Calculated properties

Within PBEsol, Hg<sub>2</sub>SSe in Cm (+1.2% equibiaxial strain in (001)) is found to have a volume of 27.5 Å³ per atom.
ScNi<sub>5</sub> in P6/mmm was studied in PBEsol, where its magnetic moment equals 0.26 μB per atom.
Within PBEsol, Ni<sub>2</sub>CuSn in Pm-3m (remark: doubtful: it includes the strain energy of another functional's geometry) is found to have a formation energy of -0.05 eV per atom.
CdSnGe<sub>2</sub>O<sub>4</sub> in Cm was studied in HSE06@PBE, where its calculated band gap equals 1.82 eV.
Within PBE+D3(BJ), BiSe in F-43m is found to have a volume of 37.7 Å³ per atom. Experiment gives BiSe (Fm-3m) a volume of 26.87 Å³/atom (diffraction).
SrZn<sub>2</sub>N<sub>2</sub> in P2/m was studied in LDA, where its density of states within about 0.2 eV of the Fermi level equals 0.205 states/eV per atom.
Within r2SCAN, KLaRu<sub>2</sub>O<sub>6</sub> in I-42m (-1.5% equibiaxial strain in (001)) is found to have a lattice constant a of 5.432 Å, a lattice constant c of 8.078 Å, a density of 6.634 g/cm³, a mean distance to the nearest neighbour of 2.088 Å, a shortest distance from Ru to its first shell of neighbours of 1.962 Å and a longest distance from Ru to its first shell of neighbours of 2.020 Å.
Sn<sub>3</sub>PbSe<sub>2</sub>Te<sub>2</sub> in I4/mmm was studied in LDA (remark: doubtful: the k-mesh, or the interpolation on it, may be too coarse), where its lattice constant c equals 12.20 Å, its mean distance to the nearest neighbour equals 3.035 Å and its shortest distance from Se to its first shell of neighbours equals 3.048 Å.